With WC, we obtain for TaNbC (P3m1) (remark: doubtful) an average band velocity magnitude at EF of 3.209 10⁵ m/s.
With MS2, we obtain for BiIn2 (Fm-3m) (using the AuIn2 cell parameters) an average band velocity magnitude at EF of 8.252 10⁵ m/s.
Calculations on RuIr (P-6m2) with DFT-LDA (remark: doubtful) yield an average band velocity magnitude at EF of 5.719 10⁵ m/s.
Calculations on CsCl-type CaPd with GGA-PBEsol (remark: doubtful) yield an average band velocity magnitude at EF of 4.508 10⁵ m/s.
Calculations on TiTaMoAl (P4mm) with r²SCAN (remark: doubtful) yield an average band velocity magnitude at EF of 2.746 10⁵ m/s and a ρ × λ parallel to the c axis of 18.41 10⁻¹⁶ Ω m².
With GGA-PBEsol, we obtain for fcc calcium metal (Fm-3m) an average band velocity magnitude at EF of 3.644 10⁵ m/s, an arithmetic mean of the Voigt and Reuss shear moduli of 8.07 GPa, a Young's modulus E in the Hill approximation of 21.07 GPa, a second-order elastic constant C11 of 22.87 GPa, a second-order elastic constant C12 of 15.64 GPa and a second-order elastic constant C44 of 13.69 GPa. Measurements on it find a shear modulus of 7.5 GPa (fcc), a Young's modulus of 21 GPa (fcc), a C11 of 27 GPa, a C12 of 18.22 GPa (inelastic neutron scattering) and a C44 of 16.3 GPa (inelastic neutron scattering).
With GGA-PBEsol, we obtain for B11 TiAg (biaxially strained by +3% in the (001) plane) (remark: doubtful) an average band velocity magnitude at EF of 3.055 10⁵ m/s and a total energy per atom referenced to zero strain of 12.72 meV/atom.
Calculations on hcp elemental magnesium with GGA-PBE (remark: doubtful) yield an average band velocity magnitude at EF of 9.212 10⁵ m/s.
Calculations on niccolite (nickel monoarsenide) with r²SCAN (remark: doubtful) yield an average band velocity magnitude at EF of 5.925 10⁵ m/s.
With r²SCAN, we obtain for hcp lanthanum metal (-2.25% biaxial strain parallel to (10-10), zero out-of-plane strain) (remark: doubtful) an average band velocity magnitude at EF of 3.283 10⁵ m/s.
With GGA-PBEsol, we obtain for NbMo (Pm-3m) (remark: doubtful) an average band velocity magnitude at EF of 8.655 10⁵ m/s.
With GGA-PBE, we obtain for CsCl-type LiAg (Pm-3m) (remark: doubtful) an average band velocity magnitude at EF of 8.762 10⁵ m/s.
Calculations on RhIn3 (Pm-3m) with WC yield an average band velocity magnitude at EF of 4.933 10⁵ m/s.
With GGA-PBEsol, we obtain for CdSnS2 (P-4m2) (using the CdZnS2 cell parameters) an average band velocity magnitude at EF of 3.378 10⁵ m/s.
With r²SCAN, we obtain for B2 PdCu (at p = 5 GPa) an average band velocity magnitude at EF of 4.324 10⁵ m/s, a Drude ħω_p (rms average over x, y and z) of 6.127 eV and a product of resistivity and electron mean free path, averaged over directions of 9.375 10⁻¹⁶ Ω m².
Calculations on L1₁-ordered PtCu (+3% biaxial strain parallel to (0001), zero out-of-plane strain) with r²SCAN yield an average band velocity magnitude at EF of 7.103 10⁵ m/s, a Drude ħω_p (rms average over x, y and z) of 6.663 eV, a free-carrier plasma energy in the ab plane of 7.484 eV, an intraband plasma frequency ωp (E ∥ c) of 4.603 eV, a product of resistivity and electron mean free path, averaged over directions of 8.857 10⁻¹⁶ Ω m² and a basal-plane resistivity scaling figure of merit (ρ0λ) of 7.017 10⁻¹⁶ Ω m².
With r²SCAN, we obtain for alpha-titanium (at p = 4.5 GPa) (remark: doubtful) an average band velocity magnitude at EF of 3.092 10⁵ m/s.
Calculations on Ru3Mo (P4/mmm) (using the W3Mo cell parameters) with GGA-PBE (remark: doubtful) yield an average band velocity magnitude at EF of 2.703 10⁵ m/s.
Calculations on breithauptite (nickel monoantimonide) (P6_3/mmc) (at p = 5 GPa) with GGA-PBE (remark: doubtful) yield an average band velocity magnitude at EF of 6.451 10⁵ m/s.
Calculations on cubic ReO3 (Pm-3m) (+1.2% biaxial strain in the (001) plane) with GGA-PBE yield an average band velocity magnitude at EF of 8.541 10⁵ m/s, a total energy per atom referenced to zero strain of 8.044 meV/atom and a direction-averaged in-plane stress σip (positive for tension) of 7.603 GPa.
With PBE+D3, we obtain for β-brass (CuZn) (Pm-3m) (at p = 12 GPa) an average band velocity magnitude at EF of 13.79 10⁵ m/s.
With GGA-PBE, we obtain for AuLi (P63/mmc) (remark: doubtful) an average band velocity magnitude at EF of 7.869 10⁵ m/s.
With r²SCAN, we obtain for PtAl3 (P-6m2) an average band velocity magnitude at EF of 7.221 10⁵ m/s.
With revPBE, we obtain for ScAl3 (scandium trialuminide) (Pm-3m) (using the RhAl3 cell parameters) (remark: doubtful) an average band velocity magnitude at EF of 8.657 10⁵ m/s.